{"formula": "Mg2Y3Au2AgIn", "sg": "Cm", "case": "Pd substituting for Au, 1 in 6", "xc": "hybrid DFT (HSE06)", "mean density of states in a window of roughly ±0.4 eV centred on EF [states/eV per atom]": 0.552}
{"formula": "Sn2BaGe2", "sg": "I4/mmm, #139", "xc": "mBEEF", "remark": "doubtful: it includes the strain energy of another functional's geometry", "formation energy [eV per atom]": -0.28}
{"formula": "Ni2H", "sg": "P-3m1", "xc": "DFT (r2SCAN)", "mean density of states in a window of roughly ±0.4 eV centred on EF [states/eV per atom]": 1.040, "spin polarization near the Fermi level [%]": -58.36, "largest atomic spin magnetic moment [μB]": 0.391}
{"formula": "Li3SbNi2O6", "sg": "C2/m", "case": "(010) surface, 8.9 Å film", "xc": "mTASK", "largest atomic spin magnetic moment [μB]": 1.699}
{"formula": "Ni2Ti3", "sg": "P4/mmm, #123", "xc": "DFT (PBEsol)", "elastic modulus C33 [GPa]": 173.8, "elastic modulus C44 [GPa]": 59.59, "Poisson's ratio (Hill)": 0.388, "longitudinal acoustic velocity (polycrystalline average) [km s⁻¹]": 5.739, "speed of sound (shear waves, polycrystal) [km s⁻¹]": 2.454, "ΘD (elastic) [K]": 344.5}
{"formula": "AlCu2Ag", "sg": "P4mm, #99", "case": "(1 1 0) slab, 6.5 Å slab", "xc": "DFT (r2SCAN)", "remark": "doubtful: the k-mesh, or the interpolation on it, may be too coarse", "mean density of states in a window of roughly ±0.2 eV centred on EF [states/eV per atom]": 0.303}
{"formula": "In2AlSb3", "sg": "Cmc21", "case": "(100) surface, 8.9 Å film", "xc": "HISS", "theoretical bandgap [eV]": 0.00}
{"formula": "ZnLi2Si", "sg": "P-3m1, #164", "xc": "DFT (PBEsol)", "mean density of states in a window of roughly ±0.4 eV centred on EF [states/eV per atom]": 0.082}
{"formula": "NaLaTiO4", "sg": "P4/nmm", "case": "S substituting for O (5-fold site), 3.12% S", "xc": "hybrid DFT (HSE06)", "a [Å]": 3.772, "lattice constant c [Å]": 13.19, "average distance from the impurity site to its closest neighbour [Å]": 2.663, "volumetric strain based on volume per atom [%]": 1.942}
{"formula": "Ti5Mn4Cu", "sg": "P4/mmm", "case": "(110) surface, 8.4 Å film", "xc": "DFT (r2SCAN)", "remark": "doubtful", "magnetic moment per atom [μB per atom]": 0.57}
{"formula": "MoWS2Se2", "sg": "P2/m, #10", "case": "atomically thin sheet, 3 ML", "xc": "HSE06+D3", "theoretical Eg (direct) [eV]": 2.009, "measured": "MoWS2Se2 (alloy, P63/mmc): optical gap 1.74 eV (nanostructure, UV-Vis absorbance)"}
{"formula": "graţianite (Bi2MnS4)", "case": "neutral Bi vacancy defect (v_Bi) (6-fold site), 28-atom supercell", "xc": "DFT (r2SCAN)", "remark": "not the ground state", "average outward movement of the atoms coordinating the defect site [Å]": 0.094, "maximum displacement of a host atom from its unrelaxed position [Å]": 0.330}
{"formula": "Al4Ru5Mn", "sg": "P4/mmm, #123", "xc": "DFT (PBEsol)", "mean density of states in a window of roughly ±0.2 eV centred on EF [states/eV per atom]": 0.725, "spin polarization near the Fermi level [%]": 19.06, "shear modulus (VRH average) [GPa]": 120.2, "polycrystalline Young's modulus (Hill) [GPa]": 306.3, "elastic modulus C11 [GPa]": 347.7, "elastic modulus C12 [GPa]": 167.5}
{"formula": "Hf2PtNiSi2", "sg": "R3m", "case": "(11-20) surface, 8.3 Å film", "xc": "DFT (r2SCAN)", "average nearest-neighbor distance ⟨dNN⟩ [Å]": 2.436, "film thickness (nucleus to nucleus) [Å]": 6.462, "closest atom–atom distance [Å]": 2.316}
{"formula": "Al2Sr3Si2", "sg": "Immm, #71", "case": "(0 1 0) slab, 9.5 Å slab", "xc": "hybrid DFT (HSE06)", "mean density of states in a window of roughly ±0.2 eV centred on EF [states/eV per atom]": 0.389}
{"formula": "WSeTe", "sg": "Pmmn, #59", "case": "atomically thin sheet, number of layers: 1", "xc": "hybrid DFT (HSE06)", "theoretical bandgap [eV]": 1.64}